DFT results

LDA gives Mo4S4SeTe3 (#6) (remark: doubtful) an average electron effective mass of 0.70 m_0.
PET-OMAD-S+D3(BJ) (machine-learned potential) predicts that SnC7 (#215) has an E_f of 1.26 eV/atom.
optB88-vdW predicts that SiSn (#166) has an E_f of 0.26 eV/atom.
PBE predicts that MnO2 (#102) (+2% (001) biaxial strain, out-of-plane dimension fixed) has a net magnetization of 0.00 μB/atom.
RPBE predicts that Na2LiNi3O6 (#2) (-4.5% (010) biaxial strain, out-of-plane dimension fixed) has a net magnetization of 0.25 μB/atom.
PBEsol gives InGaSb2 (#156) (-1% equibiaxial strain in (10-10)) a cell volume per atom of 31.2 Å³ per atom.
PBEsol predicts that RuCoAl2 (#123) has an a-axis length of 4.100 Å, a cell length c of 2.950 Å, a density of 7.168 g cm⁻³, a mean nearest-neighbour distance of 2.525 Å, a d_min(Al–first shell) of 2.525 Å and a distance from Al to its farthest first-shell neighbor of 2.525 Å.
PBE+D3(BJ) gives Cu2SbBr (#156) an E_f of 0.03 eV/atom.
WC+SOC predicts that CsCl-type CsI has a calculated smallest direct gap of 3.307 eV. As measured, it has a band gap of 6.3 eV (B2 (CsCl-type)).
B3PW91 predicts that TiGeO4 (F-43m) (at 1.5 GPa) has a calculated bandgap energy of 6.36 eV.
PBE+U predicts that RbK2Fe2O4 (Fdd2) has a largest local spin magnetic moment μ_spin of 4.190 μ_B.
r²SCAN gives PtCu6 (#166) (2.5 GPa) an electronic density of states near the Fermi level (within about 0.2 eV) of 0.310 states/eV per atom.
LDA predicts that cubic GeSe has an E_f of -0.24 eV/atom. As measured, GeSe (Pnma) has a formation enthalpy of -50.3 kJ/mol, or -0.26066 eV/atom (298.15 K).
GLLB-SC predicts that zinc-blende InP (#216) (uniaxial [110] strain of +1.5%) has a harmonic average of the effective mass of holes over crystal directions of 0.169 m_0. As measured, unstrained InP (F-43m) has a hole mass of 0.4 m_e (averaged).
MACE-MPA-0 (machine-learned potential) gives HfZrO4 (#115) (+0.5% equibiaxial strain in (110)) an E_strain of 0.692 meV/atom and a mean biaxial stress (tension positive) of 1.892 GPa.
PBE0@PBE predicts that Cd2HgS2Se (#156) has a calculated bandgap energy of 1.60 eV.
PBEsol predicts that W2MoO9 (#65) (remark: doubtful: the gap is so narrow that the bands may be inverted) has a harmonic average of the effective mass of holes over crystal directions of 1.851 m_0.
PBE predicts that Li3CuB4C4 (P2/m) (+1.5% uniaxial strain along [001]) has an a-axis length of 4.771 Å, a unit cell dimension b of 2.764 Å, a cell length c of 7.579 Å, a density of 2.988 g cm⁻³, a mean nearest-neighbour distance of 1.800 Å and a d_min(B–first shell) of 1.588 Å.
HSE06@PBE gives a nanosheet of NbReS4 (biaxially strained in plane by +1.6%) a conduction band minimum below the vacuum level of 4.44 eV.
r²SCAN gives W2TeS6O3 (Cmmm) a calculated bandgap energy of 0.00 eV.
PBEsol predicts that Ti2InC (#194) has a cell volume per atom of 14.7 Å³ per atom.
GFN1-xTB (tight binding) gives As2ScB3N6 (#156) (in the As2AlB3N6 lattice) an electronic density of states near the Fermi level (within about 0.4 eV) of 0.409 states/eV per atom.
PBE predicts that CdZn5O6 (Pmm2) (+2.4% biaxial strain in the (001) plane, other dimensions held) has a mean nearest-neighbour distance of 2.052 Å, a d_min(Zn–first shell) of 2.023 Å and a distance from Zn to its farthest first-shell neighbor of 2.053 Å.
PET-MAD-S 1.6 (machine-learned potential) predicts that B2 CsBr (in the CsCl lattice) (remark: without LO-TO splitting) has an ω_max(Γ) of 97 cm^-1. In the lab, unstrained CsBr (Pm-3m) shows a highest zone-centre phonon of 76.39 cm⁻¹ (measured phonon dispersion).